| Crystal | Symmetry | Case | Method | Result | lab value |
|---|---|---|---|---|---|
| orthorhombic TaW3Cu2 | Cmmm | -1.5% uniaxial strain parallel to [010] | HISS | calculated E_gap 0.00 eV | - |
| Tl2PbGe2Te4 | C2/m | - | r²SCAN | ΔE_f -0.23 eV atom⁻¹ | - |
| rhombohedral manganese monoselenide | R-3m | - | SevenNet-l3i5 (machine-learned potential) | cell volume per atom 19.8 Å³/atom | MnSe (P63mc): volume 24.70 Å³/atom (diffraction) |
| monoclinic Rb2LaBiS4 | P2/m | P = 2 GPa | sX-LDA | calculated E_gap 2.34 eV | - |
| rhombohedral Ca2TiRh3 | R-3m | (11-20) plane strained biaxially by +1.2% | r²SCAN | out-of-plane strain normal to (11-20) -0.977 % | - |
| orthorhombic Ta3ReS6Se2 | Imm2 | - | LDA | N(E) within ~0.4 eV of E_F 0.381 states/eV per atom | - |
| triclinic Ir8Te5S7 | P1 | (001) plane strained biaxially by -2.4% | r²SCAN | strong-absorption onset (α = 10 μm⁻¹) 1.094 eV; reflectance at 589 nm 48.50 %; RI at 589 nm 4.491; extinction coefficient at 589 nm 2.175; RI at 193 nm 1.903; extinction coefficient at 193 nm 2.114 | - |
| tetragonal Rb2SrCdP2 | P-4m2 | - | LDA | calculated E_gap 0.56 eV | - |
| TaB | Fm-3m | on the lattice of TaC | PET-OMAD-S (machine-learned potential) | bulk modulus B_0 332 GPa | unstrained TaB (Cmcm): bulk modulus 302 GPa (compression measurement) |
| orthorhombic Lu4AsTe3 | Cmmm | P = 1 GPa | PET-OMAD-S (machine-learned potential) | cell volume per atom 25.7 Å³/atom | - |
| monoclinic NbPtS2Se2 | Pm | - | rev-vdW-DF2 | density 6.919 g/cc; average distance from each atom to its closest neighbor 2.474 Å; cell length a 5.875 Å; lattice constant b 3.517 Å; unit-cell parameter c 5.925 Å; lattice angle β of the conventional cell 90.69 degrees | - |
| triclinic ZnGa2S2TeSe | P1 | - | PBEsol+U | electron effective mass 0.17 m₀ | - |